First-principles data

HSEsol run on chromium(III) oxide (space group R-3c, no. 167) finished: total (electronic + ionic) dielectric constant = 10.0 [observed: static permittivity 11.9]
r2SCAN+D4 run on RbTiO(AsO4) (space group Pna21) finished: total (electronic + ionic) dielectric constant = 19.3
r2SCAN+D4, with HSE06's ε∞ run on siderite (ferrous carbonate) finished: total (electronic + ionic) dielectric constant = 7.8 [observed: static permittivity 6.78 (siderite, average value, mineral powder)]
B3LYP run on barium pentatitanate (space group P2_1/c, no. 14) finished: total (electronic + ionic) dielectric constant = 60.3 [observed: static permittivity 42 (ceramic, microwave frequency, sintered at 1120 C)]
r2SCAN run on cubic strontium germanate finished: total (electronic + ionic) dielectric constant = 20.4 [observed: static permittivity 100 (perovskite, approximate, powder compact, capacitance at 100 kHz, decompressed high-pressure phase, far-IR reflectivity and capacitance)]
r2SCAN run on monoclinic magnesium tungsten oxide finished: total (electronic + ionic) dielectric constant = 13.3 [observed: static permittivity 18 (298 K, eps11 component, 5-500 kHz)]
BLYP run on lithium triniobate (space group P2_1/c, no. 14) finished: total (electronic + ionic) dielectric constant = 40.1 [observed: static permittivity 34]
RPBE run on barium nickel tantalate (space group P-3m1, no. 164) finished: total (electronic + ionic) dielectric constant = 39.8 [observed: static permittivity 23 (ceramic, at 7 GHz)]
BLYP run on LaPO4 (space group P21/c) finished: total (electronic + ionic) dielectric constant = 13.9 [observed: static permittivity 11.1 (ceramic, microwave frequency)]
PBE0 run on dolomite (calcium magnesium carbonate) finished: total (electronic + ionic) dielectric constant = 7.4 [observed: static permittivity 8 (dolomite)]
HSE06+D3 run on zincospiroffite (Zn2Te3O8) finished: total (electronic + ionic) dielectric constant = 15.8 [observed: static permittivity 16.2 (monoclinic, ceramic, microwave)]
PBE+D3 run on tetragonal barium tungstate finished: total (electronic + ionic) dielectric constant = 9.3 [observed: static permittivity 8.1 (scheelite, ceramic, at microwave frequency)]
HSE06 run on cubic spinel zinc gallate finished: total (electronic + ionic) dielectric constant = 10.5 [observed: static permittivity 9.8 (spinel, ceramic)]
revPBE+D3 run on Li2SO4·H2O (space group P21) finished: total (electronic + ionic) dielectric constant = 5.2 [observed: static permittivity 10 (single crystal, 300 K, largest value)]
HSE06+D3 run on cristobalite-type boron phosphate (space group I-4, no. 82) finished: total (electronic + ionic) dielectric constant = 4.6
B3LYP run on monoclinic gallium(II) telluride (remark: it relaxed far from the starting structure) finished: total (electronic + ionic) dielectric constant = 6.8 [observed: static permittivity 9.66 (monoclinic, in the basal plane)]
r2SCAN0 run on zinc-blende silicon carbide finished: total (electronic + ionic) dielectric constant = 9.3 [observed: static permittivity 9.7 (3C, 300 K)]
HSE06 run on rock-salt sodium bromide finished: total (electronic + ionic) dielectric constant = 6.8 [observed: static permittivity 6.4 (table mostly at 300 K)]
LDA run on hexagonal perovskite Ba5Nb4O15 finished: total (electronic + ionic) dielectric constant = 47.9 [observed: static permittivity 39 (ceramic, at 4.7 GHz)]
r2SCAN run on barium zinc fluoride (space group Cmc2_1, no. 36) finished: total (electronic + ionic) dielectric constant = 12.1
PBEsol run on aragonite CaCO3 (space group Pnma) finished: total (electronic + ionic) dielectric constant = 10.4 [observed: static permittivity 8.67 (aragonite, at 1 MHz)]
r2SCAN+D3 run on fluorite-type strontium chloride (space group Fm-3m, no. 225) finished: total (electronic + ionic) dielectric constant = 7.0 [observed: static permittivity 9.19 (298 K)]
r2SCANh run on strontium aluminum niobate (space group Fm-3m, no. 225) finished: total (electronic + ionic) dielectric constant = 25.0 [observed: static permittivity 18.7 (polycrystal, 90 K, capacitance bridge)]
BLYP run on silver dimolybdate (space group P-1, no. 2) (remark: it relaxed far from the starting structure) finished: total (electronic + ionic) dielectric constant = 14.7 [observed: static permittivity 13.3 (ceramic, microwave, sintered at 460 C)]
PBE run on BaNd2CuO5 (space group P4/mbm, no. 127) finished: total (electronic + ionic) dielectric constant = 26.4 [observed: static permittivity 22.1 (ceramic, microwave frequency)]
HSEsol run on rutile MgF2 (space group P42/mnm) finished: total (electronic + ionic) dielectric constant = 5.1 [observed: static permittivity 5.5]
HSE06 run on β-silver(I) molybdate finished: total (electronic + ionic) dielectric constant = 11.9 [observed: static permittivity 8.08 (ceramic, microwave, sintered at 450 C)]
B3LYP run on Be2(BO3)(OH) (space group Pbca) finished: total (electronic + ionic) dielectric constant = 4.6
r2SCAN+D4 run on orthorhombic lead hafnate (space group Pbam, no. 55) finished: total (electronic + ionic) dielectric constant = 93.8 [observed: static permittivity 390 (300 K, at 100 kHz)]
HSE06 run on zinc-blende InP (space group F-43m) finished: total (electronic + ionic) dielectric constant = 12.0 [observed: static permittivity 12.6 (zincblende, 298 K)]
r2SCAN+rVV10 run on 1T-tin(IV) sulfide finished: total (electronic + ionic) dielectric constant = 13.1 [observed: static permittivity 17.8 (in the basal plane)]
r2SCAN run on scheelite-type PbWO4 (space group I41/a) finished: total (electronic + ionic) dielectric constant = 23.9 [observed: static permittivity 21.4 (ceramic, microwave frequency)]